Computed values

DFT-HSE06 gives LiCa2SbTe4 (I4/mmm) a theoretical band gap Eg of 0.00 eV. DFT-HSE06 predicts that PtTl2I6 (Fm-3m) has a theoretical band gap Eg of 0.97 eV. In the lab, Sr2GeSe4 (Ama2) shows a band gap of 2.0 eV (optical). DFT-HSE06 gives Sr2GeSe4 (P2_1) a theoretical band gap Eg of 2.60 eV. DFT-HSE06 predicts that VH2BO5 (P-1) has a theoretical band gap Eg of 4.07 eV. DFT-HSE06 gives MoW2Rb6O12 (Fddd) a theoretical band gap Eg of 6.05 eV. Experimentally, ZnO (P63mc) has a band gap of 3.4 eV (298 K). an optimally tuned hybrid with spin-orbit coupling predicts that wurtzite ZnO (P63mc) has a theoretical band gap Eg of 3.18 eV. DFT-HSE06 predicts that Hf3Ba4PoO12 (I4/m) has a theoretical band gap Eg of 3.90 eV. r2SCAN+rVV10 gives ordered CuTe0.6Se0.4 (Pmmn) a theoretical band gap Eg of 0.00 eV. DD-r2SCANH with spin-orbit coupling predicts that RhCoCu2O4 (P2/m) has a theoretical band gap Eg of 1.77 eV. DFT-HSE06 predicts that HgAg2Br4 (I-4) has a theoretical band gap Eg of 2.40 eV. an optimally tuned hybrid with spin-orbit coupling gives CdSe2C2N2 (P2_1/c) a theoretical band gap Eg of 5.29 eV. DFT-HSE06 gives BiAlCl6 (P21/c) a theoretical band gap Eg of 4.90 eV. When SnTa3 (Pm-3n) is measured, the band gap is 0 eV (A15, a metal, no gap). DFT-r2SCAN predicts that A15 SnTa3 has a theoretical band gap Eg of 0.00 eV. DFT-HSE06 predicts that ZnCaPH (P3m1) has a theoretical band gap Eg of 1.82 eV. When RhZr2 (I4/mcm) is measured, the band gap is 0 eV (a metal, no gap). DFT-r2SCAN gives RhZr2 (P6_222) a theoretical band gap Eg of 0.00 eV. DD-r2SCANH with spin-orbit coupling predicts that Sn2TeCl2 (R-3m) has a theoretical band gap Eg of 1.88 eV. When BiBr0.5I0.5 (alloy, C2/m) is measured, the band gap is 0.1 eV (77 K, laser ARPES on cleaved). DFT-HSE06 predicts that Bi2IBr (C2/m) has a theoretical band gap Eg of 1.03 eV. DFT-HSE06 predicts that wurtzite-derived Mg2SbN3 (Cmc2_1) has a theoretical band gap Eg of 2.77 eV. When CaMgSi (Pnma) is measured, the band gap is 0.26 eV (photoemission). G0W0 with spin-orbit coupling predicts that CaMgSi (Pnma) has a theoretical band gap Eg of 0.49 eV. r2SCAN+rVV10 gives B4N3F3 (P-62m) a theoretical band gap Eg of 5.05 eV. DFT-HSE06 predicts that SrBi2O7B2 (P6_3) has a theoretical band gap Eg of 4.08 eV. DFT-HSE06 gives AlNaI4 (Pmn2_1) a theoretical band gap Eg of 4.21 eV. DFT-HSE06 predicts that InF (Pbcm) has a theoretical band gap Eg of 1.25 eV. DFT-r2SCAN predicts that Cd2MgSr2 (C2/m) has a theoretical band gap Eg of 0.00 eV.